Calculated properties

Calculations on GdFeO3 [Pnma] with hybrid DFT (HSE06) yield a bulk modulus B of 192 GPa. In the lab, GdFeO3 (Pnma) shows a bulk modulus of 182.9 GPa (orthorhombic perovskite, single crystal, high-pressure single-crystal X-ray diffraction).
Calculations on Ba2ZnV2O8 [P2_1/c] with HSEsol yield a theoretical smallest direct gap of 5.30 eV.
Calculations on β-NbPt3 with MS2 yield an a of 4.866 Å, a b-axis lattice constant of 5.531 Å, a lattice parameter c of 9.276 Å and a β angle of 100.72 °. Experimentally, it has b = 5.537 Å (on the paper's own axes).
With rev-vdW-DF2, we obtain for KV4O10 [Cmcm] a volume per atom of 13 Å3/atom. Experimentally, it has a volume of 13.26 Å³/atom (diffraction).
With B3LYP, we obtain for KInS2 [C2/c] a theoretical energy band gap of 3.3 eV.
Calculations on cubic BaZrO3 [Pm-3m] with r2SCAN0 yield a C33 of 338 GPa, a C44 of 97.8 GPa and a C66 of 97.8 GPa.
Calculations on 2H-MoSe2 with PBE+D3 yield an a of 3.277 Å and a lattice parameter c of 12.730 Å. When MoSe2 (P63/mmc) is measured, a = 3.285, c = 12.921 Å (2H, XRD).
With PBE0, we obtain for CsBiGeS4 [P21/c] a volume per atom of 30 Å3/atom. In experiments on it, the volume is 28.72 Å³/atom (153 K, diffraction).
Calculations on K2SO4 [Pnma] with vdW-DF3-opt2 yield a volume per atom of 15 Å3/atom. Measurements on it find a volume of 15.36 Å³/atom (200 K, diffraction).
Calculations on C15 HfMo2 with BLYP yield a heat of formation of -0.2 eV/atom. Experiment gives it a formation enthalpy of -19.2 kJ/mol (powder, high-temperature direct synthesis calorimetry).
Calculations on DyFeO3 [Pnma] with r2SCAN+rVV10 (remark: in its own antiferromagnetic order; 4f moments left out) yield a magnetic moment per atom of 0.0 Bohr magnetons per atom.
Calculations on pyrite-type MnTe2 [Pa-3] with hybrid DFT (HSE06) (remark: in its own antiferromagnetic order) yield a magnetic moment per atom of 0.0 Bohr magnetons per atom.
With B3LYP, we obtain for Rb2Cu2TiS4 [P4_2/mcm] (on the r2SCAN structure) a theoretical energy band gap of 3.0 eV. In the lab, it shows a band gap of 2.19 eV (optical absorption).
With r2SCAN0, we obtain for TiOCl [Pmmn] a theoretical smallest direct gap of 3.64 eV. Experiment gives it a band gap of 1.8 eV.
Calculations on wurtz-stannite Li2CdGeS4 (on the r2SCAN structure) with an optimally tuned hybrid with spin-orbit coupling yield a theoretical energy band gap of 4.3 eV. Experimentally, it has an optical gap of 3.15 eV (powder, direct, diffuse reflectance).
Calculations on claudetite (As2O3) [P21/c] (on the r2SCAN+rVV10 structure) with hybrid DFT (HSE06) yield a theoretical energy band gap of 5.0 eV. When it is measured, the band gap is 4.0 eV (monoclinic).